At the HSE06 level, Sn$_{2}$GeSi$_{11}$ (No. 8) shows a computed widest gap near the Fermi level of 0.591 eV and a computed gap between filled and empty levels of 0.591 eV.

At the LDA level, the neutral Cu$_{\mathrm{i}}$ defect in Na$_{3}$TeH (No. 221) (supercell of 40 atoms) shows a computed widest gap near the Fermi level of 2.269 eV and a computed gap between filled and empty levels of 0.000 eV.

At the GW (G0W0@r2SCAN) level, Ba$_{4}$N$_{2}$HBr (No. 166) shows a computed widest gap near the Fermi level of 1.967 eV and a computed gap between filled and empty levels of 1.967 eV.

At the HSE06 level, V substituting for W (5-fold site) in Ag2W2O7 (P-1) (1 in 8) shows a computed widest gap near the Fermi level of 3.064 eV and a computed gap between filled and empty levels of 0.000 eV.

According to HISS, Pb substituting for Si in orthorhombic BeSiN2 (Pna21) (1 in 16) has a computed widest gap near the Fermi level of 6.059 eV and a computed gap between filled and empty levels of 6.059 eV.

According to r²SCAN, Mg substituting for Sn in chalcopyrite ZnSnP2 (I-42d) (1 in 10) (remark: doubtful: the moment doesn't fit the electron count, so bands are partly filled on this k-mesh) has a computed widest gap near the Fermi level of 1.228 eV and a computed gap between filled and empty levels of 0.000 eV. As measured, undoped ZnSnP2 (I-42d) has a band gap of 1.66 eV.

According to HSE06, Ge$_{7}$SSe$_{2}$Te$_{4}$ (No. 8) has a computed widest gap near the Fermi level of 0.616 eV and a computed gap between filled and empty levels of 0.616 eV.

At the r²SCAN level, In substituting for Sn in Sn2WMo2S10 (P1) (1 in 4) shows a computed widest gap near the Fermi level of 0.350 eV and a computed gap between filled and empty levels of 0.000 eV.

According to PBEsol, the Ni$_{\mathrm{Mn}}$ defect in Mg$_{3}$MnO$_{4}$ (magnesium manganese oxide) (No. 65) (1-in-8 replacement) (remark: doubtful) has a computed widest gap near the Fermi level of 1.082 eV.

At the CAM-B3LYP level, the Eu$_{\mathrm{Ba}}$ defect in KBa$_{4}$Bi$_{3}$O (potassium barium bismuth oxide) (No. 69) (1-in-16 replacement) (remark: doubtful) shows a computed widest gap near the Fermi level of 3.758 eV.

At the r²SCAN level, FrK2NbO4 (I-42m) shows a computed widest gap near the Fermi level of 4.257 eV and a computed gap between filled and empty levels of 4.257 eV.

At the r²SCAN level, Sn2GeSi3N8 (R3m) shows a computed widest gap near the Fermi level of 1.977 eV and a computed gap between filled and empty levels of 1.977 eV.

At the r²SCAN level, the Ta$_{\mathrm{V}}$ defect in magnesium orthovanadate (No. 64) (1-in-4 replacement) shows a computed widest gap near the Fermi level of 3.785 eV and a computed gap between filled and empty levels of 3.785 eV. When undoped Mg3V2O8 (Cmce) is measured, the optical gap is 3.85 eV (fundamental absorption boundary, optical absorption).

At the evGW0@r2SCAN level, the S$_{\mathrm{O}}$ defect (next to 1 Ti) in tetragonal BTO (S doping level: 16.7%) (remark: doubtful: the cell's symmetry or starting geometry may have kept it from a lower structure) shows a computed widest gap near the Fermi level of 2.067 eV and a computed gap between filled and empty levels of 2.067 eV. Experiment gives undoped BaTiO3 (tetragonal, P4mm) a band gap of 3.3 eV.

According to r²SCAN, the Ni_Mn defect in A-site-ordered perovskite Al4Mn3O12Y (substituted fraction x = 1/6) (remark: not the ground state) has a computed widest gap near the Fermi level of 0.911 eV and a computed gap between filled and empty levels of 0.634 eV.

At the M06-SX level, Ba3SrTa2O9 (P-3m1) shows a computed widest gap near the Fermi level of 5.571 eV and a computed gap between filled and empty levels of 5.571 eV.

According to HSEsol, the W$_{\mathrm{Y}}$ defect in β-yttrium pyrosilicate (1-in-6 replacement) has a computed widest gap near the Fermi level of 3.535 eV, a computed gap between filled and empty levels of 2.760 eV, a net spin moment of the cell of 3 μB and a largest spin moment on one atom of 1.722 μB.

At the HISS level, O substituting for F (next to 2 Co) in Ag2CoAlF7 (Imma) (1 in 28) shows a computed widest gap near the Fermi level of 2.953 eV, a computed gap between filled and empty levels of 2.953 eV, a net spin moment of the cell of 13 μB and a largest spin moment on one atom of 2.820 μB.

At the HSE06 level, the Si$_{\mathrm{As}}$ defect (next to 1 Al and 3 Ga) in Ga$_{5}$Al$_{3}$As$_{8}$ (gallium aluminum arsenide) (No. 115) (1-in-32 replacement) (remark: doubtful: the k-mesh, or the interpolation on it, may be too coarse) shows a computed widest gap near the Fermi level of 1.647 eV.

At the DD-r2SCANH level, the neutral V$_{\mathrm{Mo}}$ defect (site 3 of 4) in molybdenum(VI) oxide (No. 1) (supercell of 32 atoms) shows a computed widest gap near the Fermi level of 2.840 eV, a computed gap between filled and empty levels of 2.840 eV, a net spin moment of the cell of 4 μB and a largest spin moment on one atom of 1.447 μB. Measurements on undoped MoO3 (Pnma) find a band gap of 2.9 eV (direct).

At the GW (G0W0@PBEsol) level, Ba$_{3}$HfSn$_{2}$O$_{9}$ (barium hafnium tin oxide) (No. 164) shows a computed widest gap near the Fermi level of 4.168 eV and a computed gap between filled and empty levels of 4.168 eV.

At the HSE06 level, Pb substituting for Cu in AgCuCdSiTe4 (I-4) (12.5% Pb) (remark: doubtful: the k-mesh, or the interpolation on it, may be too coarse) shows a computed widest gap near the Fermi level of 1.060 eV.

At the HSE03 level, manganese phosphorus trisulfide (No. 12) shows a computed widest gap near the Fermi level of 2.741 eV, a computed gap between filled and empty levels of 2.741 eV and a largest spin moment on one atom of 4.454 μB. In experiments on it, the optical gap is 2.94 eV (with localised transitions between d levels at lower energies, at 5 K) and the ordered moment is 4.43 μB (for Mn, by neutron diffraction).

According to DD-RSH-CAM, the Pb$_{\mathrm{In}}$ defect in indium disilicate (No. 227) (1-in-8 replacement) (remark: doubtful: a missing or small moment may come from starting with too little spin, or none) has a computed widest gap near the Fermi level of 2.126 eV, a computed gap between filled and empty levels of 0.000 eV, a net spin moment of the cell of 0.000 μB and a largest spin moment on one atom of 0.000 μB.

According to r2SCAN+D3(BJ), MgZn$_{3}$Te$_{4}$ (magnesium zinc telluride) (No. 38) has a computed widest gap near the Fermi level of 1.861 eV and a computed gap between filled and empty levels of 1.861 eV. Measurements on MgZn3Te4 (alloy, F-43m) find a band gap of 2.4 eV (UV-vis-NIR transmittance).

According to mTASK, the Bi$_{\mathrm{In}}$ defect in orthorhombic indium monosulfide (No. 58) (Bi doping level: 6.25%) has a computed widest gap near the Fermi level of 0.606 eV and a computed gap between filled and empty levels of 0.606 eV. Experimentally, undoped InS (orthorhombic, Pnnm) has a band gap of 1.9 eV.

According to HSE06, the neutral H$_{\mathrm{i}}$ defect in GeSi$_{13}$ (No. 5) (supercell of 56 atoms) has a computed widest gap near the Fermi level of 0.917 eV and a computed gap between filled and empty levels of 0.000 eV.

According to r²SCAN, the neutral As$_{\mathrm{Al}}$ defect (site 4 of 7) in InAl$_{7}$P$_{6}$As$_{2}$ (No. 8) (supercell of 32 atoms) has a computed widest gap near the Fermi level of 0.217 eV and a computed gap between filled and empty levels of 0.107 eV.

According to optB88-vdW, NaHf$_{2}$N$_{3}$ (sodium hafnium nitride) (No. 164) has a computed widest gap near the Fermi level of 1.993 eV and a computed gap between filled and empty levels of 1.993 eV.

According to PBE0, CsKO (C2/m) has a computed widest gap near the Fermi level of 2.390 eV and a computed gap between filled and empty levels of 2.390 eV.

According to HSE06, a neutral Se vacancy in CsHSe (R3m) (36-atom cell) has a computed widest gap near the Fermi level of 3.184 eV and a computed gap between filled and empty levels of 3.184 eV.

According to DD-RSH-CAM, the neutral V$_{\mathrm{Hg}}$ defect (site 4 of 4) in MgHg$_{4}$Zn$_{3}$S$_{8}$ (magnesium mercury zinc sulfide) (No. 156) (supercell of 48 atoms) (remark: doubtful: the run may have ended in a false, metastable or unconverged electronic or spin state) has a computed widest gap near the Fermi level of 1.009 eV, a computed gap between filled and empty levels of 0.000 eV, a net spin moment of the cell of 0.001 μB and a largest spin moment on one atom of 0.079 μB.